First-principles data

r²SCAN run on cubic K2S in Fm-3m finished: lattice constant a = 7.409 Å; vs measured: a = 7.4 Å (cF12)
r²SCAN run on Si8CGe7 in P1, neutral Si-on-Ge antisite (site 2 of 4), 32-atom cell finished: average outward breathing displacement of the defect's nearest neighbours = -0.036 Å, maximum host-atom displacement = 0.041 Å
r²SCAN run on TiAl2 in Cmmm, (010) surface, 12.2 Å film finished: work function φ = 4.34 eV
LAK run on orthorhombic MoNbW2Ti4Si8 in Amm2 finished: density of states within about 0.4 eV of the Fermi energy = 0.388 states/eV per atom
GGA-PBE run on monoclinic SnNi4Ti4GeSi2 in Pm finished: density of states within about 0.4 eV of the Fermi energy = 0.586 states/eV per atom, formation energy referenced to the Pmn21 phases of Ti2Ni2GeSi and Ti2Ni2SnSi = 13.67 meV/atom
vdW-DF-cx run on MoSi2-type CuHf2 in I4/mmm, Pt substitutional on Cu (PtCu), -0.8% (001) epitaxial strain, dopant fraction 1/9 (remark: doubtful: it includes the strain energy of another functional's geometry) finished: energy of substitution = -1.91 eV
PET-MAD-S 1.6 (machine-learned potential) run on monoclinic ZnHg3Se2TeS in Pm finished: Voigt–Reuss–Hill shear modulus = 15.31 GPa, isotropic Young's modulus in the Voigt–Reuss–Hill (VRH) scheme = 41.49 GPa, maximum phonon frequency at Γ (simulation cell) = 247.1 cm⁻¹, formation energy referenced to the Pm phases of Hg3ZnSe2Te2 and Hg3ZnSe2S2 = 18.73 meV/atom, Voigt-Reuss-Hill Poisson ratio ν_VRH = 0.355, longitudinal sound velocity vl (polycrystalline) = 3.072 km/s
rev-vdW-DF2 run on monoclinic Mo4SSe7 in Cm, 2D slab, 1 ML finished: hole conductivity effective mass (directional harmonic mean) = 0.658 m0
r²SCAN run on Ag4WO4 in I4/mmm, (001) surface, 7.3 Å film finished: VBM depth below vacuum = 5.04 eV
PBE+D3(BJ) run on rhombohedral Ga5InN6 in R3, S substitutional on N (SN) (site 2 of 4), 1 in every 12 substituted (remark: doubtful: it includes the strain energy of another functional's geometry) finished: energy of substitution = 0.83 eV
PET-MAD-S 1.6 (machine-learned potential) run on rock-salt PbTe in Fm-3m finished: mean atomic volume = 35.2 Å³ per atom; vs measured: volume 33.90 Å³/atom (diffraction)
GGA-PBE run on orthorhombic MgSiN2 in Pna21 finished: mean atomic volume = 10.8 Å³ per atom
AM05 run on tetragonal ZnNi3Fe2 in P4/mmm (remark: doubtful: it includes the strain energy of another functional's geometry) finished: formation energy per atom = -0.13 eV atom⁻¹
PBE+D3 run on rhombohedral AlGa3O6 in R3, neutral Ga vacancy defect (VGa) (site 1 of 3), calculated in a cell of 40 atoms finished: calculated largest gap near EF = 2.717 eV, calculated E_gap (HOMO-LUMO) = 0.059 eV; vs measured: Al0.5Ga1.5O3 (alloy, monoclinic beta, C2/m): band gap 5.15 eV (film, XPS energy loss onset)
HSE run on anti-PbCl2-type Cs2Se, neutral H at an interstitial site (H_i), calculated in a cell of 24 atoms (remark: doubtful) finished: calculated largest gap near EF = 1.335 eV
SevenNet-0 (machine-learned potential) run on tetragonal SnHfSi2O8 in I-4m2 finished: Voigt–Reuss–Hill shear modulus = 91.30 GPa, isotropic Young's modulus in the Voigt–Reuss–Hill (VRH) scheme = 238.1 GPa, maximum phonon frequency at Γ (simulation cell) = 966.8 cm⁻¹, formation energy referenced to the I41/amd phases of HfSiO4 and SnSiO4 = 8.535 meV/atom, Voigt-Reuss-Hill Poisson ratio ν_VRH = 0.304, longitudinal sound velocity vl (polycrystalline) = 7.338 km/s